When MgZnTe2 (I-42d) is calculated with DD-r²SCANH with spin-orbit coupling, the DD-r²SCANH direct–fundamental gap difference E_g,dir − E_g is 0.00 eV.
We ran r2SCAN on NaBC (Cmce) and found that its magnetic moment per atom is 0.0 μB/atom.
We ran HSE06 on quadruple perovskite Ti₄Cu₃SrO₁₂ and found that its calculated smallest direct band-gap energy E_g,dir is 3.36 eV, its mass per unit volume is 5.40 g/cm^3 and its formation energy ΔE_cp relative to the most competing phases is 20 meV/atom.
When Ga₃Sc₆Au₂AgO₁₅ (P6̄m2) is calculated with r2SCAN, the atomic volume is 12 Å³/atom.
When W₃PbLi₂O₁₂ (P2/c) is calculated with r²SCAN+U, the mass per unit volume is 7.68 g/cm^3 and the formation energy ΔE_cp relative to the most competing phases is 11 meV/atom.
We ran HSE06 on Cs6K3Al3H4F14 (Immm) and found that its calculated smallest direct band-gap energy E_g,dir is 5.21 eV and its calculated E_g (with SOC) is 5.20 eV.
We ran r2SCAN on ZnBeSi2N4 (Pc) and found that its magnetic moment per atom is 0.0 μB/atom.
When GaInLi₂Te₂Se₂ (C2) is calculated with HSE06, the calculated electronic band gap is 2.6 eV.
We ran r2SCAN on Co₂LaCaN₂ (P4̄m2) and found that its ΔH_f is -0.8 eV atom⁻¹.
We ran r2SCAN on Ga3AsS3 (Pmn21) and found that its magnetic moment per atom is 0.0 μB/atom.
When Ni₂Y₂O₇ (P1̄) is calculated with HSE06, the calculated electronic band gap is 0.8 eV.
When Zr₂LaBaSbO₅ (P4/nmm) is calculated with r2SCAN, the atomic volume is 18 Å³/atom.
We ran r2SCAN on LaY2Al3O9 (Pnma) and found that its mass per unit volume is 5.73 g/cm^3, its formation energy ΔE_cp relative to the most competing phases is 25 meV/atom and its atomization energy per atom is 6.84 eV atom⁻¹.
We ran the study of doping limits (r²SCAN+rVV10, against HSE06's band edges) on Ac₄RbSb₃S₂ (R3m) and found that its p-type Fermi-level pinning energy above the valence-band maximum is -0.03 eV and its n-type doping limit below the conduction band minimum is -0.78 eV.
We ran LDA on CeNiGe3 (I4mm) and found that its ΔH_f is -0.6 eV atom⁻¹.
We ran r2SCAN on La2UO6 (P212121) and found that its mass per unit volume is 6.91 g/cm^3, its formation energy ΔE_cp relative to the most competing phases is 34 meV/atom and its atomization energy per atom is 7.02 eV atom⁻¹.
When MoSi (P4/nmm) is calculated with r2SCAN, the mass per unit volume is 7.40 g/cm^3, the formation energy ΔE_cp relative to the most competing phases is 57 meV/atom, the atomization energy per atom is 5.52 eV atom⁻¹ and the electronic DOS g(E_F) is 0.30 per eV per atom.
We ran RPBE on the (001) surface of Y5Se2S5 (C2/m) and found that its RPBE adsorption energy of N is -0.14 eV.
When Nb₄Ti₂N₃Cl₅F (Pc) is calculated with r²SCAN+D4, the G-modulus is 18 GPa and the E is 49 GPa.
We ran r2SCAN on Ba2AlNbO6 (P-3m1) and found that its atomic volume is 13 Å³/atom.
We ran r2SCAN on Rh₃PbO₆ (Cmcm) and found that its bulk modulus is 107 GPa.
We ran r2SCAN on Be₂LaPN₄ (P3₁21) and found that its ΔH_f is -1.2 eV atom⁻¹.
We ran r2SCAN on AgLiSe (F4̄3m) and found that its ΔH_f is -0.8 eV atom⁻¹.
When MgZn4S5 (P3m1) is calculated with r2SCAN, the ΔH_f is -1.1 eV atom⁻¹.
We ran r2SCAN on a (001)-oriented surface of AlCoBeO₄ (P4₁22) (without spin polarization) and found that its ionization energy is 5.5 eV.
When GdInO3 (P63cm) is measured, the volume is 14.27 Å³/atom (273 K, diffraction). When GdInO3 (P63cm) is calculated with r2SCAN, the atomic volume is 14 Å³/atom.
When 2H-AlAuO₂ is calculated with r²SCAN+rVV10, the bulk modulus is 201 GPa.
When Al2Si2Se7 (C2) is calculated with r2SCAN, the r2SCAN-calculated ε_inf is 5.63.
When Be₅Hf₃Si (P6̄m2) (element: Si) is calculated with r2SCAN, the surface energy γ of the lowest-energy face in its most stable termination is 2.23 J/m^2, the work function Φ for the most stable facet and termination is 3.31 eV and the top-view Si coverage of the most stable facet is 0.00 %.
We ran r2SCAN on Rh₄SmB₄ (P4₂/nmc) and found that its mass per unit volume is 9.48 g/cm^3, its formation energy ΔE_cp relative to the most competing phases is 33 meV/atom and its electronic DOS g(E_F) is 0.50 per eV per atom.
We ran r²SCAN+rVV10 on Al₄Gd₃Si₂O₄N₇ (P4bm) (remark: the magnetic order is undecided) and found that its largest local moment is 6.92 Bohr magnetons, its volume magnetization μ_0M is 0.00 T and its FM stabilisation energy against the most favourable competing order is -1 meV per magnetic atom.
When Ir₂BaP₂ (C2/c) is calculated with HSE06, the calculated electronic band gap is 0.0 eV.